| crystal | space group | case | functional | remark | result | experiment |
|---|---|---|---|---|---|---|
| defect chalcopyrite HgAl2Te4 | - | - | PET-OMAD-S (machine-learned potential) | without LO-TO splitting | highest-frequency Γ mode without LO–TO splitting 331 cm^-1 | - |
| B2 RuAl | Pm-3m | at 10 GPa | PBE | without LO-TO splitting | highest-frequency Γ mode without LO–TO splitting 337 cm^-1 | - |
| cubic BN | F-43m | +1% biaxial strain in the (001) plane | SevenNet-l3i5 (machine-learned potential) | - | cell volume per atom 6 Å³ per atom | unstrained BN (F-43m): volume = 5.91 Å³/atom (diffraction) |
| TaWNbRu | F-43m | - | MACE-MPA-0 (machine-learned potential) | - | polycrystalline P-wave velocity 5.796 km s⁻¹; transverse acoustic velocity vT in polycrystalline form 2.807 km s⁻¹; Debye characteristic temperature from elastic data 369.9 K | - |
| trigonal MoNbSi | P3m1 | - | PBEsol | - | Debye characteristic temperature from elastic data 328.3 K | - |
| CaCu5-type LaCu5 | P6/mmm | - | PET-OMAD-S (machine-learned potential) | without LO-TO splitting | highest-frequency Γ mode without LO–TO splitting 239 cm^-1 | - |
| rhombohedral ordered Ge0.125Si0.875 | R3m | - | PBEsol | - | unit-cell edge length a 3.862 Å; c 37.83 Å; ρ_calc 2.745 g cm⁻³; average nearest-neighbor distance ⟨dNN⟩ 2.357 Å | - |
| rocksalt SrO | - | +2.25% biaxial strain in the (001) plane, other dimensions held | HSE06@PBE | - | calculated electronic band gap 4.9 eV | unstrained SrO (rocksalt, Fm-3m): band gap = 6.1 eV (powder, O K-edge XES and XAS) |
| MgO | Fm-3m | - | GW (G₀W₀@PBE) | - | calculated Eg (direct) 7.162 eV | band gap = 7.8 eV (magnesia) |
| LiI | Fm-3m | -1.5% biaxial strain in the (001) plane | PBE+D3 | - | CBM effective mass 0.52 m0 | - |
| Mg2Si | Fm-3m | -1.5% biaxial strain in the (001) plane | PBEsol+D3(BJ) | doubtful: the gap is so narrow that the bands may be crossed or inverted | calculated Eg (direct) 2.102 eV | unstrained Mg2Si (Fm-3m): smallest direct gap = 2.17 eV |
| tetragonal HgAl2Se4 | I-4 | on the lattice of HgAl2S4 | PBEsol | - | modulus of rigidity (Hill average) 21.91 GPa; E_VRH 59.63 GPa; stiffness matrix element C11 94.10 GPa; stiffness matrix element C12 50.65 GPa; stiffness matrix element C13 67.04 GPa | - |
| ScTiN2 | P4/nmm | 2 + 2 superlattice | r2SCAN | - | cell volume per atom 10 Å³ per atom | - |
| CsAu | Pm-3m | - | PBEsol | - | cell volume per atom 36 Å³ per atom | volume = 38.71 Å³/atom (diffraction) |
| Al2AsSb | P-4m2 | - | HSE03 | - | calculated electronic band gap 1.2 eV | - |
| HfSiO4 | I41/amd | - | GLLB-SC | - | hole effective mass mh* harmonically averaged over directions 2.509 m0 | - |